Calculated properties

NpRu₂Si₂(100) surface [I4/mmm], 4.1 Å film | DFT-LDA (remark: doubtful: the result may have an error that comes from the set-up or the analysis) | largest on-site spin moment 3.286 μ_B
TbHO₂(010) surface [P2₁/m], 3.6 Å film | HSEsol | largest on-site spin moment 5.879 μ_B
CsVMo₂O₈(101̄0) surface [P3̄m1], 14.7 Å film | HISS | largest on-site spin moment 1.622 μ_B
paramontroseite vanadium dioxide | HSE03 | largest on-site spin moment 0.885 μ_B
ThNpO2Se2 [Imma] | DFT (r2SCAN) | largest on-site spin moment 3.101 μ_B
nickel orthosilicate [Fd3̄m] | HLE16 | largest on-site spin moment 1.486 μ_B; vs experiment: Ni2SiO4 (Pnma): ordered moment 2.03 μB (for Ni, 2 K, neutron powder diffraction)
americium(III) chloride(0001) surface [P6₃/m], 8.2 Å film | DFT (r2SCAN) | largest on-site spin moment 6.110 μ_B
ferrous sulfate(100) surface [Pmn2₁], 5.9 Å film | DFT (PBEsol) (remark: not the ground state; doubtful: the result may have an error that comes from the set-up or the analysis) | largest on-site spin moment 3.364 μ_B
Mn2SnF6 [P-31m] | DFT (PBEsol) | largest on-site spin moment 4.338 μ_B
NiTaO₄(100) surface [I4₁md], 9.8 Å film | r2SCAN+rVV10 | largest on-site spin moment 1.574 μ_B
KNaRu2O6 [C2/c] | HISS (remark: not the ground state) | largest on-site spin moment 0.519 μ_B
KMgH₉C₂O₁₀ [P1̄], neutral interstitial H (Hᵢ), 46-atom cell | DFT (PBEsol) (remark: doubtful) | largest on-site spin moment 0.654 μ_B
LiHFeAsO₅ [P1̄] | BEEF-vdW (remark: not the ground state) | largest on-site spin moment 4.086 μ_B
CoC4N6 [P42/mnm] | vdW-DF-cx | largest on-site spin moment 2.461 μ_B; vs experiment: CoC4N6 (Pnnm): ordered moment 2.67 μB (for Co, neutron powder diffraction)
Cu₃Nb₂O₈ [P1̄] | BEEF-vdW (remark: not the ground state) | largest on-site spin moment 0.591 μ_B; vs experiment: ordered moment 0.69 μB (triclinic, polar helicoidal magnetic phase, powder, for Cu, 1.6 K)
Ga₃Al₅PAs₇ [Pm], neutral As vacancy defect (v_As) (site 7 of 7), 32-atom cell | SCAN+rVV10 | largest on-site spin moment 0.131 μ_B
1T-VSe2 [P-3m1] | HSE06+D3(BJ) | largest on-site spin moment 1.487 μ_B
RbGd₂CuS₄ [Cmcm] | DFT (r2SCAN) | largest on-site spin moment 6.988 μ_B
Cs2NiP2S6 [P21/c] | r2SCAN+rVV10 | largest on-site spin moment 1.454 μ_B
Mg2SeTe [R-3m], neutral Mg interstitial, 52-atom cell | PBEsol+D3 | largest on-site spin moment 0.000 μ_B
fergusonite terbium niobate(010) surface, 5.5 Å film | DFT (PBEsol) | largest on-site spin moment 5.784 μ_B
In₂CrMnO₆ [P1] | DFT (r2SCAN) | largest on-site spin moment 3.501 μ_B
ScIn₂CrO₆ [R3] | DFT-LDA | largest on-site spin moment 2.969 μ_B
Zn₁₄FeS₆Se₉ [P1] | optB86b-vdW | largest on-site spin moment 3.265 μ_B
RbC₂N₂I₃ [Pmmn], neutral N vacancy defect (v_N), 32-atom cell | DFT-LDA (remark: doubtful: differences from other cells or methods may come from unequal k-meshes, smearings or other settings) | largest on-site spin moment 0.540 μ_B
ilmenite NiTiO3 [R-3] | TASK (remark: not the ground state) | largest on-site spin moment 1.681 μ_B; vs experiment: ordered moment 2.25 μB (powder, for Ni, neutron diffraction)
Sr₂CoPtO₆(100) surface [I4/m], 5.2 Å film | hybrid DFT (HSE06) | largest on-site spin moment 2.235 μ_B
gadolinium aluminate [R3̄c] | DFT (PBEsol) | largest on-site spin moment 6.787 μ_B; vs experiment: GdAlO3 (Pnma): ordered moment 6.1 μB (for Gd, below 0.83 of the Néel temperature, neutron diffraction)
Pb2CoWO6 [C2/m] | EV93 (remark: not the ground state) | largest on-site spin moment 2.634 μ_B
K₃ReH₆ [Fm3̄m] | LAK | largest on-site spin moment 2.088 μ_B
Co3PtNi2 [P3m1], (11-20) surface, 3.8 Å film | hybrid DFT (HSE06) | largest on-site spin moment 2.382 μ_B
Mn₃AgN [P4̄m2] | HSE03 | largest on-site spin moment 3.808 μ_B; vs experiment: Mn3AgN (Pm-3m): ordered moment 3.1 μB (for Mn)